[HSE12s] FeSi-type RuGe, +2% axial strain in the [111] direction: theoretical lowest direct bandgap = 0.705 eV, energy relative to the unstrained structure = 5.926 meV per atom, longitudinal stress in uniaxial tension (+) or compression (−) = 6.857 GPa; vs lab value: unstrained RuGe (B20 cubic, P213): band gap 0.15 eV (ceramic, electrical resistivity)
[PET-OMat-S+D3(BJ) (machine-learned potential)] InGaPAs [Pmm2]: average volume per atom = 24 Å³ per atom
[PET-MAD-S 1.6 (machine-learned potential)] MgPt2Ga [No. 123]: average volume per atom = 15 Å³ per atom
[DFT-PBEsol] InTaO4 [F-43m]: static relative permittivity = 4
[DFT-PBEsol] Ir6PbGe5 [No. 155]: compression modulus = 189 GPa
[HSE06+BSE] CaO, -1.5% axial strain in the [110] direction: E_b^exc of the direct-exciton ground state = 0.466 eV, lowest dipole-allowed exciton energy = 5.109 eV, index of refraction n at a wavelength of 589 nm accounting for electron-hole attraction = 2.011; vs lab value: unstrained CaO (Fm-3m): refractive index 1.837 (single crystal, at 589 nm, 298 K)
[hybrid DFT (HSE06)] MgIr2Sn2 [No. 164], +1.5% (11-20) biaxial strain, out-of-plane dimension fixed: lowest zone-center optical phonon frequency (negative if imaginary) = 75.13 cm^-1
[HSE03] Rb2V2Br3Cl3 [No. 6] (remark: not the ground state): average volume per atom = 30 Å³ per atom